Computed values

Q: What does r2SCAN give for ScHfZnGa [P4mm, tetragonal]?
A: The N_3d(E_F) of Sc in states/(eV·Sc atom) is 0.51, the N_5d(E_F) of Hf in states/(eV·Hf atom) is 0.28, the N_3d(E_F) of Zn in states/(eV·Zn atom) is 0.007, the N_4s(E_F) of Ga in states/(eV·Ga atom) is 0.023 and the N_4p(E_F) of Ga in states/(eV·Ga atom) is 0.062.

Task: estimate the r²SCAN shifted to the HSE06 gap result for Cu2In2Hf3Se8 [C2/m, monoclinic].
Answer: 589 nm refractive index along an indicatrix axis inclined at 7° to a 3.39, refractive index n_b at 589 nm 3.72 and n (λ = 589 nm, E nearly ⊥ ab) 3.88

Q: What does r2SCAN give for Fr2KZrOF5 [I4mm, tetragonal]?
A: The mean Fr Bader volume is 38.7 Å³, the mean K Bader volume is 18.8 Å³, the mean Zr Bader volume is 10.2 Å³, the mean O Bader volume is 18.6 Å³ and the mean F Bader volume is 16.3 Å³.

Task: estimate the r2SCAN result for C14 Laves phase TiFe2 [P63/mmc, hexagonal].
Answer: normalized volume derivative of the magnetic moment, (V/M)(dM/dV) 1.18 and bulk modulus 145 GPa
In the lab, it shows a bulk modulus of 193 GPa (powder, energy-dispersive XRD in diamond anvil cell).